First-principles data

* BaSr3Ge2Se8 in Pm: DFT (LDA) volume 27.2 Å³/atom
* TaPd3 in P63/mmc: hybrid DFT (HSE06) (remark: doubtful: it includes the strain energy of another functional's geometry) energy of formation -0.57 eV/atom; vs measured: TaPd3 (I4/mmm): formation enthalpy -144.4 kJ/mol (direct synthesis calorimetry at 1473 K)
* W2RuNi in Pmm2: DFT (r2SCAN) (remark: without LO-TO splitting) top optical phonon 236 cm-1
* TiW2N3 in Cm: DFT (PBEsol) electron-phonon coupling constant λ 0.419, electrons' mean free path at 300 K 6.626 nm
* MgHg2O3 in Pmm2: r2SCAN0 computed smallest direct gap 1.715 eV
* ZnMoN2 in P63mc: PET-OMat-S (machine-learned potential) volume 10.7 Å³/atom
* calcium hexafluoroplumbate in R-3: r2SCAN+D3(BJ) (remark: doubtful) hole mass (harmonic mean over directions) 8.634 m_e
* NaMoCl6 in R-3, ε_[0001] = +2%, uniaxial: DFT (PBEsol) lowest optical phonon at the zone centre (negative if imaginary) 54.74 cm⁻¹
* MgBeZn4Se2Te4 in Cm: DFT (PBEsol) energy of formation -0.55 eV/atom
* MgLaZnIn2 in I-4m2: PET-MAD-S 1.6 (machine-learned potential) volume 24.2 Å³/atom
* TaPt2Ni in I-4m2: DFT (PBEsol) energy of formation -0.63 eV/atom
* ordered InAs0.25P0.75 in Cm: hybrid DFT (HSE06) mean electron mass 0.07 m_e
* La2LuAlO6 in P21/c: DFT (r2SCAN) (remark: doubtful: two programs disagree under PBEsol) mean electron mass 3.11 m_e
* AuBiOSe in P4/nmm: r2SCAN+D3(BJ) lowest optical phonon at the zone centre (negative if imaginary) -88.35 cm⁻¹
* Sc3Pd2Ag in P4/mmm: r2SCAN+rVV10 density of states within about 0.2 eV of the Fermi level 0.655 states/eV per atom
* Ge3CO8 in C2: DFT (r2SCAN) lowest optical phonon at the zone centre (negative if imaginary) 53.52 cm⁻¹, mean electronic relative permittivity 2.511, long-wavelength refractive index (mean over directions) 1.585
* Sn5SSe2Te2 in I4mm, in the unit cell of Pb5SSe2Te2: hybrid DFT (HSE06) computed smallest direct gap 0.602 eV
* Cd4HgS4Se in R3m: PET-MAD-S 1.6 (machine-learned potential) energy of formation -0.70 eV/atom
* SnGe2STe2 in P3m1, at 2 GPa: DFT (r2SCAN) volume 25.8 Å³/atom
* LiIO3 in P63, at 5 GPa: HSE06+BSE binding energy of the lowest direct exciton 0.709 eV, energy of the lowest bright exciton 4.222 eV, refractive index at 589 nm with excitons 2.221; vs measured: LiIO3 (P63) at ambient pressure: refractive index 1.86 (single crystal)
* CaFeOS in P21: TASK largest spin moment on one atom 3.553 μB
* Li2AlIrO4 in P2/m: DFT (PBEsol) bulk modulus 137 GPa
* Ga3AlN3Sb in Cm, (001) plane strained biaxially by -2.4%: DFT (r2SCAN) volume 14.3 Å³/atom
* K2Zn2PAs in P-6m2: DFT (PBEsol) lowest optical phonon at the zone centre (negative if imaginary) 48.45 cm⁻¹, lattice thermal conductivity along the c axis at 300 K 1.044 W/(m K)
* SrAl2Te4 in I422: DFT (PBEsol) lowest optical phonon at the zone centre (negative if imaginary) 37.13 cm⁻¹, mean lattice thermal conductivity at 300 K 1.519 W/(m K), lattice thermal conductivity across the c axis at 300 K 0.954 W/(m K), lattice thermal conductivity along the c axis at 300 K 2.648 W/(m K), mean lattice thermal conductivity at 300 K with a single isotope of each element 1.533 W/(m K)
* CaPtPb2O6 in Cmmm, under 7.5 GPa: mBEEF volume 13.5 Å³/atom
* Mg2GaBiO6 in R3, (10-10) plane strained biaxially by -1.5%: PBEsol0 computed band gap 3.81 eV
* In2Ga2PAs3 in R3m, under 2 GPa: DFT (LDA) volume 23.6 Å³/atom
* MgTlO6I in P312, under 16 GPa: DFT (r2SCAN) lowest optical phonon at the zone centre (negative if imaginary) 71.21 cm⁻¹
* Z-phase TaCrN in P4/nmm, (001) plane strained biaxially by +1.5%: DFT (r2SCAN) (remark: without LO-TO splitting) top optical phonon 588 cm-1
* stannite copper zinc germanium sulfide, ε_[001] = +1.6%, uniaxial: hybrid DFT (HSE06) computed smallest direct gap 1.704 eV, energy relative to the unstrained cell 0.922 meV/atom, uniaxial stress, positive in tension 0.993 GPa; vs measured: unstrained Cu2ZnGeS4 (stannite, I-42m): band gap 2.25 eV (300 K, direct)
* Hg3Zn4Se7 in I-4m2: hybrid DFT (HSE06) computed band gap 1.07 eV